When K2Ag(HF2)I2 in C2221 is calculated with r2SCAN+rVV10, the volume is 24 Å³ per atom.
When AlLa₅S₄ in No. 87 is calculated with PBEsol, the volume is 26 Å³ per atom.
We ran r2SCAN on Sc4Pt12Be in Im-3m and found that its volume is 15 Å³ per atom.
We ran r2SCAN+rVV10 on In4As3S in I-42m and found that its volume is 29 Å³ per atom.
We ran r2SCAN on Zr2Fe2GeSi in Pmn21 and found that its volume is 16 Å³ per atom.
We ran r2SCAN on NbHf₅C₆ in No. 164 and found that its volume is 12 Å³ per atom.
When ScZn₂AgO₄ in No. 164 is calculated with HSE06, the volume is 13 Å³ per atom.
When La₂SbTe in No. 166 is calculated with r2SCAN+rVV10, the volume is 34 Å³ per atom.
In experiments on Al2SrO4 (P21), the volume is 13.71 Å³/atom (diffraction). We ran r2SCAN on α-Al₂SrO₄ and found that its volume is 14 Å³ per atom.
When SrCoN in P42/mmc is calculated with r2SCAN, the volume is 17 Å³ per atom.
When Ba₄Li₂CsAs₃ in No. 164 is calculated with r2SCAN+rVV10, the volume is 41 Å³ per atom.
When Co3IrB4 in Pm is calculated with r2SCAN, the volume is 8 Å³ per atom.